At the r²SCAN+SOC level, WPt₃ (100) [Pmmn] (film thickness 4.5 Å) shows a surface energy of 1.9 J/m2.
At the HSE level, HfTiS₄ (100) [P2₁] (film thickness 11.6 Å) shows an ionization potential of 6.6 eV.
According to GGA-PBEsol, Ag3Al4 [R-3m] has a volume of 16 Å³/atom.
According to HSE, a Pb_Mo center in TaW₆Mo [Cmmm] (1/4 substitution) has a substitution energy of 3.6 eV.
At the GGA-PBEsol level, Co3RuAg6Cu6 [Pm] shows a magnetic moment of 0.3 μB/atom.
According to rVV10, a neutral V_Cu center in Sr₃Sc₂Cu₂O₅Se₂ [I4/mmm] (28 atoms/cell) has a calculated widest gap near the Fermi level of 1.921 eV and a calculated gap between filled and empty levels of 0.000 eV. Measurements on undoped Sr3Sc2Cu2O5Se2 (I4/mmm) find a band gap of 2.9 eV.
According to PBEsol+DMFT, RuFeAl₂ [Fm3̄m] has a largest lasting moment of a d shell in the paramagnet of 0.945 μB, a largest instantaneous moment of a d shell of 1.862 μB and a mass enhancement of the quasiparticles of 1.826.
According to r²SCAN, SrMg5 [P6/mmm] has a lattice constant a of 6.191 Å and a lattice constant c of 5.036 Å.
According to optB88-vdW, HfNbMnCo [F4̄3m] has a density of states within about 0.2 eV of the Fermi level of 0.690 states/eV per atom, a mean Fermi velocity of 2.971 10⁵ m/s, a spin polarisation near the Fermi level of 42.92 % and a largest spin moment on one atom of 0.837 μB.
According to LDA, In substituting for Ge (next to 3 Ge and 1 Sn) in Sn3Ge2 [Cm] (1 in 12) has a density of states within about 0.4 eV of the Fermi level of 0.158 states/eV per atom.
At the r²SCAN+rVV10 level, a Ga_Zn center in Mn₃Pd₄Zn [I4/mmm] (1/4 substitution) shows a density of states within about 0.4 eV of the Fermi level of 0.305 states/eV per atom, a spin polarisation near the Fermi level of 2.68 %, a net spin moment of the cell of 0.159 μB and a largest spin moment on one atom of 4.237 μB.
At the r²SCAN level, the (010) surface of V3Mo [Cmcm] (12.6 Å film) shows a calculated band gap of 0.0 eV.
According to WC, Sr₂RuCoO₆ [C2/m] has a density of states within about 0.4 eV of the Fermi level of 0.653 states/eV per atom, a spin polarisation near the Fermi level of 9.51 % and a largest spin moment on one atom of 2.571 μB.
According to LDA, HfPd₃ [Pm3̄m] (remark: doubtful: the average over energy may be far from the value at the Fermi level itself, and can even change the other way) has a density of states within about 0.4 eV of the Fermi level of 0.650 states/eV per atom.
At the HSE level, BeZnSeTe [Pmm2] shows a lattice constant a of 3.971 Å, a lattice constant b of 4.006 Å and a lattice constant c of 5.707 Å.
At the HSE level, Y substituting for Sr in SrSc2TiO6 [Pmn21] (1 in 4) shows a calculated widest gap near the Fermi level of 2.713 eV, a calculated gap between filled and empty levels of 2.143 eV, a net spin moment of the cell of 1 μB and a largest spin moment on one atom of 0.737 μB.